Simulation summary

[DFT (PBEsol)] Zn5CoO6 (P3m1, trigonal), biaxially strained by +1% in the (0001) plane: largest spin moment on one atom = 2.529 μB, energy relative to the unstrained cell = 1.479 meV/atom, mean in-plane stress, positive in tension = 2.083 GPa
[PBE+D3(BJ)] K4GeCS6 (P-62m, hexagonal): calculated band gap = 1.6 eV
[DFT (PBEsol)] θ-CuGa2 (P4/mmm), -2.25% biaxial strain in the (001) plane, other dimensions held (remark: without LO-TO splitting): top optical phonon = 258 cm-1
[DFT (r2SCAN)] orthorhombic Ti2La2O7 (Cmc21, orthorhombic), biaxially strained by +1% in the (001) plane (remark: doubtful): hole mass (harmonic mean over directions) = 3.764 m_e
[SevenNet-l3i5 (machine-learned potential)] Pb2Ni3PtSi2 (Pm, monoclinic): energy of formation = -0.3 eV/atom
[PET-OMat-S+D3(BJ) (machine-learned potential)] Ga2SiTe (P3m1), +2% biaxial strain in the (0001) plane, other dimensions held: lowest optical phonon at the zone centre (negative if imaginary) = 46.60 cm⁻¹
[SevenNet-0 (machine-learned potential)] Cu (I4/mmm, tetragonal) (remark: doubtful: the cell is unstable against strain in DFT): elastic constant C11 = 124.0 GPa, elastic constant C12 = 139.8 GPa, elastic constant C13 = 139.2 GPa, elastic constant C33 = 125.0 GPa, elastic constant C44 = 74.50 GPa
[DFT (PBEsol)] CaCu5-type Ni5La, biaxially strained by -1.6% in the (0001) plane: volume = 13 Å³/atom; vs experiment: unstrained Ni5La (P6/mmm): volume 14.42 Å³/atom (diffraction)
[MACE-MPA-0 (machine-learned potential)] GaScN2 (R-3m, rhombohedral): elastic constant C44 = 80.67 GPa, Poisson's ratio (Hill average) = 0.292, longitudinal speed of sound in a polycrystal = 7.547 km/s, transverse speed of sound in a polycrystal = 4.087 km/s, elastic Debye temperature = 619.2 K
[MACE-MPA-0+D3(BJ) (machine-learned potential)] GaLaO3 (Imma, orthorhombic), uniaxial strain ∥ [001]: +0.75%: energy relative to the unstrained cell = 0.543 meV/atom, uniaxial stress, positive in tension = 1.955 GPa
[PBE+D3(BJ)] 1T-HfSe2, biaxially strained by -1.5% in the (0001) plane: energy relative to the unstrained cell = 5.124 meV/atom, mean in-plane stress, positive in tension = -2.268 GPa
[DFT (PBE)] Pd4Se3S5 (R3, rhombohedral), biaxially strained by -1.6% in the (0001) plane: volume = 19 Å³/atom
[rVV10] GeSb2Se2Te2, 2D form: mean in-plane Young's modulus of the sheet = 75.97 N/m
[DFT (r2SCAN)] SnZnCoO4 (Imma, orthorhombic): net moment = 0.0 μB/atom
[PW91] VNbTaN3 (P3m1, trigonal), uniaxial strain ∥ [1-100]: +2%: density of states within about 0.2 eV of the Fermi level = 0.120 states/eV per atom
[AM05] Pd2Ni2SiGe3 (Pm), -1.5% uniaxial strain along [100]: density of states within about 0.2 eV of the Fermi level = 0.367 states/eV per atom
[DFT (PBE)] Si3C2Ge (P3m1, trigonal): volume = 13 Å³/atom
[DFT (PBEsol)] PbBaGe2O6 (P4/mmm, tetragonal) (remark: doubtful): density of states within about 0.2 eV of the Fermi level = 0.032 states/eV per atom
[HSE06@PBE] MoSSe, 2D form (remark: doubtful): electron affinity = 3.5 eV
[DFT (PBEsol)] Hf4ZrN5 (R-3m), at 3 GPa: volume = 11 Å³/atom
[optB86b-vdW] zinc blende SiGe, uniaxial strain ∥ [111]: +2%: hole mass (harmonic mean over directions) = 0.137 m_e, energy relative to the unstrained cell = 4.148 meV/atom, uniaxial stress, positive in tension = 3.127 GPa
[MS2] Ti2CO (P-6m2, hexagonal) (remark: doubtful: it includes the strain energy of another functional's geometry): energy of formation = -1.6 eV/atom
[SevenNet-0 (machine-learned potential)] CuCe2S4 (I4/mmm, tetragonal): lowest optical phonon at the zone centre (negative if imaginary) = -86.37 cm⁻¹
[DFT (PBE)] BiScMg2O6 (P4/mmm, tetragonal): density = 4.824 g/cm³, mean distance to the nearest neighbour = 2.137 Å, lattice constant a = 4.081 Å, lattice constant c = 8.238 Å, mean distance from the Mg site to its 12 nearest neighbours = 2.877 Å